Computed values

## SrPbNd4O8 (Amm2)
PBE results
V/N: 16.8 Å^3/atom

## MoTe2, sheet, +0.8% uniaxial strain in its plane, at right angles to a shortest lattice vector
r2SCAN results
CBM depth below vacuum: 3.98 eV

## fluorite TiO2 (Fm-3m)
WC results
calculated band gap: 1.11 eV
experiment: TiO2 (phase not stated): band gap = 3.0 eV (298 K)

## Ru2PtNi (P2/m)
MACE-MPA-0 (machine-learned potential) results
remark: without LO-TO splitting
highest-frequency Γ mode without LO–TO splitting: 188 cm-1

## CoPt2Ni (P3m1)
PBEsol results
net magnetic moment μ: 0.80 μB per atom

## HfWN2 (P-6m2), at 4 GPa
LDA results
electronic density of states near the Fermi level (within about 0.2 eV): 0.254 states/eV per atom
mean Fermi velocity ⟨v_F⟩: 2.905 10⁵ m/s

## Na2MoO4 (Fd-3m)
HSE06@PBE results
calculated direct gap E_g,dir: 6.332 eV
experiment: optical gap = 4.57 eV (absorption edge from [F(R)hv]^2 plot, UV-Vis diffuse reflectance)

## YIn2N3 (C2/c)
r2SCAN results
shortest Y–X distance (X in the first shell): 2.363 Å
maximum first-shell Y–neighbour separation r_max: 2.442 Å

## cuprite (Cu2O), +2.4% biaxial strain in the (001) plane
GW (G0W0@PBEsol) results
calculated band gap: 0.91 eV
experiment: unstrained Cu2O (Pn-3m): band gap = 2.17 eV (300 K, direct)

## Y2TiCrO7 (Cmc2_1)
r2SCAN results
net magnetic moment μ: 0.00 μB per atom

## TaNb3N4 (R-3m)
WC results
remark: doubtful: it includes the strain energy of another functional's geometry
heat of formation: -1.15 eV/atom

## InGaS2 (P63mc)
optB88-vdW results
remark: without LO-TO splitting
highest-frequency Γ mode without LO–TO splitting: 314 cm-1

## AlB5P6 (Amm2)
LDA results
remark: doubtful: it includes the strain energy of another functional's geometry
heat of formation: 0.19 eV/atom

## Fe2CoNiB2 (Pma2), +0.5% biaxial strain in the (001) plane
PBEsol results
a: 4.211 Å
cell length b: 4.968 Å
unit-cell edge length c: 4.922 Å
ρ_calc: 8.092 g cm⁻³
⟨d_NN⟩: 2.112 Å
shortest Ni–X distance (X in the first shell): 2.129 Å

## Sb2Se2Te, freestanding sheet, +1.5% biaxial strain in its plane
PBE results
remark: without LO-TO splitting
highest-frequency Γ mode without LO–TO splitting: 183 cm-1

## GeSi2 (Cm), at 2 GPa
mBJ results
calculated band gap: 1.04 eV

## Zn6SSe5 (R3)
r2SCAN results
bulk modulus K: 67 GPa

## In5Bi3 (I4/mcm), -3% uniaxial strain along [110], other dimensions held
LDA results
electronic density of states near the Fermi level (within about 0.4 eV): 0.468 states/eV per atom
axial stress under uniaxial loading (tensile positive): -2.664 GPa

## InAlPAs (P3m1)
PBEsol results
remark: without LO-TO splitting
highest-frequency Γ mode without LO–TO splitting: 407 cm-1

## InSc2GaN4 (I-4m2), +3% shear strain between [100] and [001]
PBE results
E_strain: 3.610 meV per atom
shearing stress: 4.036 GPa

## PbSe2O5 (P2_1/c)
MACE-MPA-0 (machine-learned potential) results
V/N: 17.8 Å^3/atom
experiment: volume = 15.58 Å³/atom (295 K, diffraction)

## K2BaGeO4 (C2), on the lattice of K2PbGeO4
PBEsol results
m_e*: 0.41 m0

## Ge3Si5 (R3m)
PBEsol results
remark: doubtful: it includes the strain energy of another functional's geometry
heat of formation: 0.02 eV/atom

## hexagonal CrSi2, -1.5% biaxial strain in the (0001) plane
LDA results
E_strain: 7.683 meV per atom
direction-averaged in-plane stress σ_ip (positive for tension): -7.539 GPa